Calculated properties

Compound; Symmetry; Case; Functional; Result; experiment
PdRh; P4/mmm, no. 123; superlattice with 1/1 periodicity; r²SCAN+rVV10; "density of states within about 0.4 eV of the Fermi energy 1.587 states/eV per atom; orientationally averaged unscreened plasma frequency 7.901 eV; Drude ħω_p (ab-plane component) 7.904 eV; unscreened plasma frequency along c 7.895 eV; ⟨ρλ⟩ (orientational average) 4.122 10⁻¹⁶ Ω m²; basal-plane ρλ 4.262 10⁻¹⁶ Ω m²"; -
ordered Zr0.5Ti0.5Se2; P-3m1, no. 164; superlattice with 1/1 periodicity; r²SCAN+rVV10; density of states within about 0.4 eV of the Fermi energy 0.193 states/eV per atom; -
IrPtNi2GeSi3; Pm, no. 6; superlattice with 1/1 periodicity; r²SCAN; density of states within about 0.4 eV of the Fermi energy 0.244 states/eV per atom; -
CuPt-type GaSb0.5As0.5; -; -; LDA; density of states within about 0.4 eV of the Fermi energy 0.054 states/eV per atom; -
body-centered cubic Nb; -; -; GGA-PBE; "density of states within about 0.4 eV of the Fermi energy 1.350 states/eV per atom; orientationally averaged unscreened plasma frequency 9.431 eV; ⟨ρλ⟩ (orientational average) 3.833 10⁻¹⁶ Ω m²"; plasma energy 7.91 eV (from infrared Drude fit, optical), product of resistivity and mean free path 3.7 10⁻¹⁶ Ω m² (the empirical constant of Goodman and Kuhn)
YHfC4; Pmmm, no. 47; -; MS2; density of states within about 0.4 eV of the Fermi energy 0.194 states/eV per atom; -
CrFeC2; P-6m2; -; LDA; "density of states within about 0.4 eV of the Fermi energy 0.765 states/eV per atom; spin polarization near the Fermi level 10.44 %; maximum site-projected spin moment 1.114 Bohr magnetons"; -
CuPt-ordered InAs0.5Sb0.5; -; -; LDA+SOC; density of states within about 0.4 eV of the Fermi energy 0.077 states/eV per atom; -
BaAl2Ga2; I4/mmm; 1 + 1 superlattice; WC; density of states within about 0.4 eV of the Fermi energy 0.300 states/eV per atom; -
In2Al2PNSb2; P3m1; 1 + 1 superlattice; r²SCAN; density of states within about 0.4 eV of the Fermi energy 0.126 states/eV per atom; -
HfSTe; P3m1; -; r²SCAN; density of states within about 0.4 eV of the Fermi energy 0.166 states/eV per atom; -
ordered Mo0.5W0.5SiC2; P3m1, no. 156; superlattice with 2/2 periodicity; r²SCAN; density of states within about 0.4 eV of the Fermi energy 0.393 states/eV per atom; -
Be2Fe2CoNiSi2; P-4m2, no. 115; superlattice with 2/2 periodicity; revPBE; density of states within about 0.4 eV of the Fermi energy 0.371 states/eV per atom; -
ZrNbCN; Pmm2, no. 25; superlattice with 2/2 periodicity; GGA-PBE; density of states within about 0.4 eV of the Fermi energy 0.350 states/eV per atom; -
ordered Hf0.25Zr0.25Ti0.5Si; P-1, no. 2; superlattice with 2/2 periodicity; GGA-PBEsol; density of states within about 0.4 eV of the Fermi energy 0.353 states/eV per atom; -
PtSeTe; P3m1, no. 156; -; PBE+D3(BJ); density of states within about 0.4 eV of the Fermi energy 0.328 states/eV per atom; -
Ti2MoWCN; Imm2, no. 44; superlattice with 1/1 periodicity; AM05; density of states within about 0.4 eV of the Fermi energy 0.694 states/eV per atom; -
ordered TaMo0.5W0.5N2; P-6m2, no. 187; superlattice with 1/1 periodicity; rSCAN; density of states within about 0.4 eV of the Fermi energy 0.415 states/eV per atom; -
Ta4CN2; I-4m2, no. 119; -; GGA-PBEsol; density of states within about 0.4 eV of the Fermi energy 0.393 states/eV per atom; -
PbSiSnGe; Pm, no. 6; superlattice with 1/1 periodicity; GGA-PBE; density of states within about 0.4 eV of the Fermi energy 0.205 states/eV per atom; -
TiMoSe2S2; P3m1, no. 156; superlattice with 4/4 periodicity; PBE+D3(BJ); density of states within about 0.4 eV of the Fermi energy 0.342 states/eV per atom; -
CoNiSi2; Pmm2, no. 25; -; r²SCAN; "density of states within about 0.4 eV of the Fermi energy 0.275 states/eV per atom; spin polarization near the Fermi level -31.10 %; maximum site-projected spin moment 0.570 Bohr magnetons"; -
Ti2W2CN; Imm2, no. 44; -; GGA-PBE; density of states within about 0.4 eV of the Fermi energy 0.711 states/eV per atom; -
AlVSe4; P2/m, no. 10; -; LDA (VWN); "density of states within about 0.4 eV of the Fermi energy 0.530 states/eV per atom; maximum site-projected spin moment 0.000 Bohr magnetons"; -